DFT results

1. rhombohedral perovskite potassium metaniobate, +2% equibiaxial strain in (11-20), other strain components zero: GW (G0W0@HSE06) theoretical smallest direct gap 5.482 eV
2. Al3Pd6Nb2Ta (Cmmm, #65): GGA-PBEsol volume per atom 15 Å³ per atom
3. Hf2Ti3NbN6 (P-6m2): r²SCAN volume per atom 10 Å³ per atom
4. Ga2In5P5As2 (R3m, #160), under biaxial strain of +0.75% in the (0001) plane: HSE softest optical mode frequency at q = 0 (negative if unstable) 31.98 1/cm
5. TaHfMoC3 (Imm2, #44): PBEsol+DMFT largest paramagnetic-state d-shell local moment at long times 0.116 μ_B, maximum equal-time d-shell moment 1.744 μ_B, quasiparticle mass enhancement 1/Z 1.071
6. ZnSn2PbS4 (Cm, #8): GGA-PBEsol (remark: doubtful) static relative permittivity 34
7. InGa3N4 (R3m), +1.5% shear strain between [1-100] and [11-20]: HSE theoretical smallest direct gap 1.715 eV, total energy per atom referenced to zero strain 0.927 meV/atom, tangential stress 1.599 GPa; vs measured: In0.25Ga0.75N (alloy, wurtzite, P63mc): band gap = 2.71 eV (film, spectroscopic ellipsometry)
8. zinc-blende magnesium selenide (F-43m, #216), +1.6% equibiaxial strain in (001), other strain components zero: SOGGA11 (remark: doubtful: the cells may be in different spin or electronic states, so their differences needn't come from the stated change) theoretical smallest direct gap 3.444 eV; vs measured: unstrained MgSe (zincblende, F-43m): band gap = 4.0 eV
9. Na2CsAs (R3m, #160): GGA-PBEsol formation energy -0.3 eV atom⁻¹
10. SrCd3S4 (P4/mmm), on the lattice of SrCa3S4: HSE theoretical VBM–CBM gap 1.0 eV
11. MgHgTe2 (P3m1), on the lattice of CdHgTe2: HSE theoretical smallest direct gap 0.940 eV
12. RhKO2 (P-3m1, #164): GGA-PBEsol volume per atom 13 Å³ per atom
13. VH (Cccm), on the lattice of TaH: r²SCAN total EPC strength λ 0.562, 300 K electron mean free path 3.345 nm
14. Al2CO (aluminium monoxycarbide) (P-4m2, #115): LMBJ average electron effective mass 0.33 m₀
15. Ti3S2Te4 (P3m1, #156): rVV10 formation energy -0.9 eV atom⁻¹
16. Yb2ScInO (P4/mmm): r²SCAN volume per atom 20 Å³ per atom
17. TlLiK2Cl6 (Fm-3m, #225): r²SCAN ρ_calc 3.133 g/cc, avg. NN distance r_NN 2.748 Å, a 10.21 Å, ⟨d⟩ from the K site to its 12 NNs 3.610 Å
18. Mg2PbS3 (P-3m1): GGA-PBEsol softest optical mode frequency at q = 0 (negative if unstable) 74.45 1/cm
19. In2SeCl4 (I4/mmm): MACE-MPA-0 (machine-learned potential) volume per atom 32 Å³ per atom
20. BaCd2S3 (Immm): GGA-PBEsol formation energy -1.0 eV atom⁻¹
21. In4GaP3Sb2 (R3m), -0.8% biaxial strain in the (11-20) plane: SOGGA total energy per atom referenced to zero strain 1.142 meV/atom, mean in-plane stress σ_∥ (positive = tensile) -0.836 GPa
22. InLu2 (P63/mmc, #194): SevenNet-l3i5 (machine-learned potential) softest optical mode frequency at q = 0 (negative if unstable) 37.75 1/cm
23. InCuNiCo (Pmmm, #47): r2SCAN+rVV10 electronic DOS in a window of about ±0.4 eV centered on the Fermi energy 0.467 states/eV per atom, near-E_F spin polarization -18.31 %, maximum local spin moment 1.752 μ_B
24. MgCdSe2 (I-42d): r2SCAN50 theoretical smallest direct gap 4.900 eV
25. Cu2LaMg2 (I4/mmm, #139), in the unit cell of Mg2LaPt2: r²SCAN phonon contribution to the basal-plane electrical resistivity at 300 K 15.86 uOhm cm, 300 K lattice-scattering resistivity along c 17.37 uOhm cm, total EPC strength λ 0.415, 300 K electron mean free path 6.993 nm
26. Al2Pt5Gd (I4/mmm, #139): GGA-PBEsol volume per atom 16 Å³ per atom
27. SnGeSi3 (R3m, #160): HSE volume per atom 23 Å³ per atom
28. Al3VZr2 (R-3m, #166), uniaxial strain ε = -2.4% along [0001]: r²SCAN (remark: without LO-TO splitting) maximum zone-center phonon frequency (no LO-TO splitting) 463 1/cm
29. LaAlO3 (lanthanum aluminum oxide) (R-3, #148): HSE theoretical smallest direct gap 5.813 eV; vs measured: LaAlO3 (R-3c): band gap = 5.6 eV (single crystal, optical measurement)
30. GaAl2In3Sb6 (C2/m, #12): r²SCAN bulk modulus B_0 59 GPa
31. LaSn2Sb (P4/mmm): MACE-MPA-0 (machine-learned potential) G_Hill 18.54 GPa, VRH Young's modulus 50.05 GPa, elastic modulus C11 79.08 GPa, elastic modulus C12 52.92 GPa, elastic modulus C13 44.97 GPa, elastic modulus C33 63.22 GPa
32. AuCs2Cl (R-3m, #166): GGA-PBEsol (remark: doubtful) orientationally averaged effective hole mass (harmonic average) 2.305 m₀